Q: What does r2SCAN meta-GGA give for Mg2Ni9O13 (Cm) (remark: the magnetic order is undecided)?
A: The largest atomic moment is 1.63 μB, the magnetisation is 0.00 T, the size of the spin polarisation at Fermi level is 56 % and the lead of parallel spins over the best other order is -42 meV per magnetic atom.

Q: What does r²SCAN+rVV10 give for InAl11Sb12 (Pmn2_1)?
A: The density is 4.38 g/cm³, the energy above competing phases is 2 meV/atom and the cohesive energy is 3.46 eV/atom.

Q: What does HSE06 hybrid DFT give for NaSr2O(PO4) (I4/mcm)?
A: The theoretical band gap is 4.8 eV.

Q: What does r2SCAN meta-GGA give for the (103) surface plane of SrCu9Si4 (I4/mcm)?
A: The surface energy is 1.5 J/m2.

Task: estimate the r2SCAN meta-GGA result for bcc Ta.
Answer: shear modulus 66 GPa and Young's modulus 180 GPa
In experiments on it, the shear modulus is 69.2 GPa (bcc, polycrystal, 298 K) and the Young's modulus is 189 GPa (bcc).

Task: estimate the r2SCAN meta-GGA result for the (116) surface plane of Ni6Cu3Ga2Si (I4/mmm).
Answer: adsorption energy of C by r2SCAN 2.50 eV, adsorption energy of CH3 by r2SCAN 0.31 eV and adsorption energy of C less that of CH3 by r2SCAN 2.19 eV

Q: What does r2SCAN meta-GGA give for RbTi4N5 (R-3m)?
A: The formation energy is -1.6 eV/atom.

Q: What does HSEsol give for HfOS (P4/nmm)?
A: The volume is 13 Å³/atom.

Task: estimate the an optimally tuned hybrid (PBE-based) result for Zn3Be4O7 (P21).
Answer: tuned share of exact exchange at short range 33.3 % and spread of the Wannier function that it's tuned on 0.93 Å²

Task: estimate the HSE06 hybrid DFT result for BiTiSbO6 (P312).
Answer: theoretical band gap 3.1 eV

Task: estimate the r2SCAN meta-GGA result for La7YBi7IO32 (P1).
Answer: bulk modulus 118 GPa

Q: What does r2SCAN meta-GGA give for RbLiCuPO4 (P32)?
A: The volume is 14 Å³/atom.

Q: What does r2SCAN meta-GGA give for Mn4OsPd27 (Pm-3m) (remark: the magnetic order is undecided)?
A: The largest atomic moment is 4.27 μB, the magnetisation is 0.02 T, the size of the spin polarisation at Fermi level is 1 % and the lead of parallel spins over the best other order is -10 meV per magnetic atom.

Q: What does r2SCAN meta-GGA give for the (201) surface of RbSr3Cu12O16 (C2/m)?
A: The surface energy is 0.6 J/m2.

Task: estimate the the study of doping limits (r²SCAN+rVV10, against HSE06's band edges) result for Sn2O3 (Iba2).
Answer: p-type doping limit above the valence-band top 0.16 eV, n-type doping limit below the conduction-band bottom -0.37 eV and lower doping limit -0.37 eV

Task: estimate the r2SCAN meta-GGA result for the (100) surface plane of Gd2W4O15 (P2_1/c).
Answer: ionization potential 8.0 eV

Q: What does r2SCAN meta-GGA give for CaZr2N3 (P-3m1)?
A: The formation energy is -1.8 eV/atom.

Q: What does r²SCAN+rVV10 give for TlInTeSe4 (I-4)?
A: The volume is 29 Å³/atom.

Task: estimate the r2SCAN meta-GGA result for Ti5N6 (Cmc2_1).
Answer: volume 10 Å³/atom

Q: What does r2SCAN meta-GGA give for the (001) surface plane of Ca2La3N4 (C2/m)?
A: The work function is 2.9 eV.

Q: What does r2SCAN meta-GGA give for Ta2NbN3 (P-62m)?
A: The shear modulus is 249 GPa and the Young's modulus is 604 GPa.

Q: What does r2SCAN meta-GGA give for CoTeS (Pca21)?
A: The bulk modulus is 80 GPa.

Task: estimate the r2SCAN meta-GGA result for Na2SrGeS4 (Fmm2).
Answer: density 3.04 g/cm³ and cohesive energy 3.81 eV/atom
In the lab, Na2SrGeS4 (trigonal, R3c) shows a density of 2.998 g/cm³ (calculated from X-ray cell).

Task: estimate the HSE06 hybrid DFT result for Ba3Y4O9 (R3).
Answer: theoretical band gap 5.1 eV
When it is measured, the band gap is 5.59 eV (powder, diffuse reflectance).

Task: estimate the r²SCAN+rVV10 result for Mg4In4SnTe12 (C2).
Answer: density 4.95 g/cm³, energy above competing phases 43 meV/atom and cohesive energy 3.03 eV/atom

Task: estimate the r²SCAN+rVV10 result for Be4PTe2I (I-42m).
Answer: bulk modulus 58 GPa

Q: What does HSE06 hybrid DFT give for PbO (Ibam)?
A: The theoretical least direct gap is 3.33 eV.
As measured, PbO (P4/nmm) has a smallest direct gap of 2.84 eV (300 K, optical absorption).

Q: What does r2SCAN meta-GGA give for ZnHfN2 (C2/m)?
A: The magnetic moment is 0.0 μB/atom.

Task: estimate the r²SCAN+rVV10 result for the (010) surface plane of NaLiAc2O2Te2 (Pccm).
Answer: semilocal electron affinity 1.43 eV and semilocal ionisation energy 4.28 eV

Q: What does r²SCAN+rVV10 give for RbBiO3 (R-3)?
A: The magnetic moment is 0.0 μB/atom.

Task: estimate the r2SCAN meta-GGA result for LiSc3O4 (I4/mmm).
Answer: density 4.13 g/cm³, energy above competing phases 32 meV/atom, cohesive energy 6.33 eV/atom and states at Fermi level 0.28 per eV per atom

Task: estimate the r2SCAN meta-GGA result for LaNi2Ir3 (Amm2).
Answer: formation energy -0.4 eV/atom